DFT results

HSE predicts that Sb4SeTe5 in P-1, No. 2 (remark: doubtful: the step to a band edge, which was taken from another method's bands, may not hold here) has a theoretical band gap of 0.0 eV.
HSEsol gives a sheet of AgCuI2 in P21/m (2 layers) a theoretical smallest direct gap of 2.602 eV.
vdW-DF-cx gives CoMnV2 in P4/mmm, No. 123 a density of states within about 0.2 eV of the Fermi level of 0.898 states/eV per atom, a mean Fermi velocity of 2.504 10⁵ m/s, a spin polarisation near the Fermi level of 35.88 % and a largest spin moment on one atom of 1.036 μB.
rSCAN predicts that L10 FePt in P4/mmm, No. 123 (remark: not the ground state) has a density of states within about 0.4 eV of the Fermi level of 0.637 states/eV per atom and a largest spin moment on one atom of 3.251 μB. In experiments on it, the ordered moment is 2.8 μB (for Fe, by neutron diffraction, on a bulk sample).
GGA-PBEsol gives the (100) face of NbCoO4 in C2/m, No. 12 (film thickness 11.5 Å) an electron affinity of 6.8 eV.
GGA-PBEsol predicts that a neutral vacant Be site in BeO (beryllium oxide) in P4_2/mnm, No. 136 (supercell of 32 atoms) has a mean outward shift of the defect site's first shell of neighbours of 0.142 Å and a largest shift of a host atom of 0.170 Å.
PET-OMat-S (machine-learned potential) predicts that the (110) face of AuNi2Ir in Pmmm, No. 47 (film thickness 8.7 Å) has a surface energy of 1.6 J/m².
GGA-PBE gives ZnCd3O4 in Pmmm, No. 47 a density of states within about 0.4 eV of the Fermi level of 0.039 states/eV per atom.